First-principles data

Formula; Space group; Method; Remark; Result; observed
bismuth aluminum telluride (BiAlTe₃); P2₁/m; r2SCAN+SOC; doubtful: it includes the strain energy of another functional's geometry; energy of formation -0.3 eV per atom; -
K₅NaO₂S; Cm; PBEsol; -; "mean distance from K to its 2 nearest neighbours 2.572 Å; mean distance from Na to its 2 nearest neighbours 2.281 Å"; -
PNSe; P32; r2SCAN; -; "lowest optical phonon at the zone centre (negative if imaginary) 61.95 cm⁻¹; mean electronic relative permittivity 6.499; long-wavelength refractive index (mean over directions) 2.549; birefringence (extraordinary less ordinary index) -0.018"; -
SnGeSi4; P3m1; r2SCAN; -; "lowest optical phonon at the zone centre (negative if imaginary) 63.87 cm⁻¹; mean lattice thermal conductivity at 300 K 49.20 W/(m K); lattice thermal conductivity across the c axis at 300 K 56.40 W/(m K); lattice thermal conductivity along the c axis at 300 K 34.80 W/(m K); mean lattice thermal conductivity at 300 K with a single isotope of each element 59.51 W/(m K)"; -
hafnium tin niobium oxide (Hf₂SnNbO₈); Cmm2; WC; -; density of states within about 0.4 eV of the Fermi level 0.241 states/eV per atom; -
intermetallic Ca₁₀CuAg; I4/mmm; r2SCAN; -; volume 36 Å³ per atom; -
gold indium sulfide (AuInS₂); R-3m; PBEsol; -; "shear modulus (Hill average) 14.63 GPa; Young's modulus (Hill average) 40.89 GPa; elastic constant C11 74.68 GPa; elastic constant C12 36.38 GPa; elastic constant C13 57.37 GPa"; -
YTaN₂O; Ima2; PBEsol; -; volume 12 Å³ per atom; -
Fe3Cd; Cmmm; PBEsol; doubtful: a reported test of magnetic order or of stability may not show what is said of it; largest spin moment on one atom 2.528 μB; -
titanium niobium aluminum carbide (TiNbAlC); P6₃mc; PBEsol; -; resistivity at 300 K 18 μΩ cm; TiNbAlC (P63/mmc): resistivity = 78 μΩ cm (300 K)
Ba2Zn2SiSn; P-6m2; r2SCAN+SOC; -; energy of formation -0.5 eV per atom; -
CsScCdF6; P312; optB88-vdW; without LO-TO splitting; top optical phonon 482 cm⁻¹; -
In₃B₂AsSb₄; R3m; optB88-vdW; -; density of states within about 0.2 eV of the Fermi level 0.146 states/eV per atom; -
intermetallic Pt₂Al; I4/mmm; MS0; -; "resistivity times mean free path, ρλ (in the basal plane) 7.934 10⁻¹⁶ Ω m²; resistivity times mean free path, ρλ (along c) 9.568 10⁻¹⁶ Ω m²"; -
intermetallic AuCuIn₄; I422; r2SCAN; -; resistivity times mean free path, ρλ (along c) 8.115 10⁻¹⁶ Ω m²; -
c-Zr₃N₄; -; HSE06; without LO-TO splitting; top optical phonon 687 cm⁻¹; -
Cu₂CdSiTeS₃; Cm; r2SCAN; -; volume 21 Å³ per atom; -
CdGeO₃ ilmenite; -; r2SCAN+D3(BJ)-ATM; -; volume 11 Å³ per atom; CdGeO3 (C2/c): volume = 13.41 Å³/atom (diffraction)
Ba6Bi2SbBr3; C2/m; r2SCAN; doubtful; static permittivity 14; -
Ga₃NPAs; P3m1; PET-OMat-S (machine-learned potential); -; bulk modulus 79 GPa; -
Zr3SiC; Pm-3m; r2SCAN; -; density of states within about 0.2 eV of the Fermi level 0.766 states/eV per atom; -
manganese carbide (Mn₂C); I4/mcm; rSCAN; -; "density of states within about 0.2 eV of the Fermi level 0.584 states/eV per atom; spin polarisation near the Fermi level 16.82 %; largest spin moment on one atom 2.691 μB"; -
TiAl3Co4; Im-3m; AM05; -; calculated band gap 0.0 eV; -
scandium gold tin germanide (Sc₄Au₄Sn₃Ge); P-43m; r2SCAN; -; "highest zone-centre vibration of the computed cell 242.0 cm⁻¹; energy of mixing from ScAuSn and ScAuGe in the F-43m structure 10.41 meV/atom"; -